First-principles data

Calculations on tetragonal Pt2SeS in P-4m2, no. 115 with r²SCAN yield a volume of 20.1 Å³ per atom.
Calculations on rhombohedral Hg6(B3O6)(BO3) in R3, no. 146 with HSE yield a calculated band gap of 3.88 eV.
Calculations on KAlH2F2 in P4/mbm with r²SCAN+rVV10 yield a volume of 12.3 Å³ per atom.
Calculations on NaAgCl2 in P4/mmm with r²SCAN yield a volume of 21.6 Å³ per atom.
With PBEsol with the coupling to phonons, we obtain for BaSrPt in R3m a Sommerfeld coefficient γ of 3.11 mJ/(mol K²).
With r²SCAN, we obtain for trigonal Na2Si(O2)3 in P321, no. 150 a static dielectric constant of 6.7.
Calculations on YCu2Si2 in I4/mmm with GGA-PBEsol yield a phonon-limited resistivity at 300 K along the best direction of 8.67 μΩ cm, a ratio of the highest to the lowest resistivity by direction of 1.10 and a resistivity at 300 K of a square wire 8 nm wide of 25.7 μΩ cm.
With HSE, we obtain for orthorhombic Ag2CrO4 in Fddd, no. 70 a calculated band gap of 1.57 eV. Measurements on Ag2CrO4 (Pnma) find a band gap of 1.75 eV (powder).
With HSE, we obtain for CsOH in Cmc21 a calculated band gap of 5.43 eV.
With r²SCAN+rVV10, we obtain for CaHg2O2 in R-3m a volume of 19.1 Å³ per atom.
With r²SCAN, we obtain for Tl(CN)2 in I41/a an electronic permittivity of 2.67, a lowest optical vibration at Γ of 31 cm⁻¹ and a highest vibration at Γ, with the longitudinal shift of 2235 cm⁻¹.
With r²SCAN, we obtain for tetragonal AgAlI4 in I4_1/a, no. 88 an electronic permittivity of 4.03.
Calculations on monoclinic CuGeSiP3 in Cc, no. 9 (temperature: 300, doping: 20) with scattering in proportion to the density of states in r²SCAN with spin-orbit coupling yield a Seebeck coefficient with 10²⁰ electrons per cm³ at 300 K, with scattering in proportion to the density of states of -78 μV/K and a Seebeck coefficient with 10²⁰ holes per cm³ at 300 K, with scattering in proportion to the density of states of 120 μV/K.
With r²SCAN, we obtain for CsTaF6 in R3 (no spin) a formation energy of -3.53 eV per atom.
With r²SCAN+rVV10, we obtain for NaMn2SbSe in I4mm an electron effective mass of 1.17 electron masses.
With GGA-PBEsol, we obtain for tetragonal NbGeSb in P4/nmm, no. 129 a magnetic moment of 0.00 μB per atom.
Calculations on monoclinic TlHS in P2_1/m, no. 11 with HSE yield a calculated least direct gap of 2.22 eV, a density of 5.58 g/cm³ and an energy above competing phases of 21 meV/atom.
With r²SCAN+rVV10, we obtain for tetragonal YGaGe in I4_1md, no. 109 a magnetic moment of 0.00 μB per atom.
With r²SCAN, we obtain for PdSbTe in P213 a volume of 24.1 Å³ per atom. Experimentally, PdSbTe (P213) has a volume of 23.27 Å³/atom (diffraction).
Calculations on tetragonal Re3Be2Al in P4/mmm, no. 123 with r²SCAN yield a calculated band gap of 0.00 eV.
With r²SCAN, we obtain for CsGe3NbO9 in R32 (remark: without LO-TO splitting) a highest zone-center phonon of 958 cm⁻¹.
With HSE, we obtain for rhombohedral GeSe in R3m, no. 160 a calculated least direct gap of 0.67 eV. As measured, GeSe (Pnma) has a smallest direct gap of 1.15 eV (single crystal, room-temperature absorption).
With r²SCAN, we obtain for orthorhombic ScMoB4 in Immm, no. 71 a magnetic moment of 0.00 μB per atom.
With r²SCAN, we obtain for orthorhombic Tl2Ba3N4 in Pnna, no. 52 a magnetic moment of 0.00 μB per atom.